Calculated properties

Crystal	Space group	Case	Theory	Remark	Result	measured
Sc4As3Se	Pm-3m	-	TPSS	-	N(E) within ~0.2 eV of EF 0.229 states/eV per atom	-
KPbIrH6	F-43m	-	PBEsol	-	stiffness matrix element C11 63.29 GPa; stiffness matrix element C12 27.41 GPa; stiffness matrix element C44 -4.50 GPa	-
ordered SnZnSe1.5Te0.5	C2	-	PBEsol	-	E_form -0.37 eV per atom	-
Sr4PbS5	I4/mmm	-	WC	-	cell volume per atom 26.7 Å^3/atom	-
ZnSiN2 (zinc silicon nitride)	R3m	-	PBEsol	doubtful	average ε∞ 5.977; direction-averaged lattice contribution to the thermal conductivity at room temperature 56.37 W/m-K; lattice thermal conductivity perpendicular to the c axis at room temperature 62.88 W/m-K; c-axis lattice thermal conductivity at room temperature 43.34 W/m-K; average κL at room temperature (isotopically pure) 64.74 W/m-K; zero-frequency electronic refractive index (directional average) 2.445	ZnSiN2 (Pna21): refractive index = 2.18 (film, at 676.4 nm, in the basal plane, TM guided mode, assumed to be n_y)
Mg5S2Te3	I-4m2	-	PBEsol+D3(BJ)	-	mh* (harmonic average over directions) 0.538 m0	-
Al3Ag2Sr	P6/mmm	fixed SrPd2Al3 cell	r²SCAN	without LO-TO splitting	maximum zone-center phonon frequency (no LO-TO splitting) 371 cm^-1	-
fluorite-type nickel disilicide	-	[110] axis strained uniaxially by +3%	BEEF-vdW	-	N(E) within ~0.2 eV of EF 0.306 states/eV per atom; Fermi-surface average of vF 6.817 10⁵ m/s; unscreened plasma energy averaged over polarisation directions 5.673 eV; direction-averaged ρλ 12.47 10⁻¹⁶ Ω m²; total energy per atom referenced to zero strain 4.482 meV per atom; uniaxial stress (tension positive) 3.518 GPa	unstrained NiSi2 (Fm-3m): plasma energy = 4.6 eV (Drude fit to optical constants)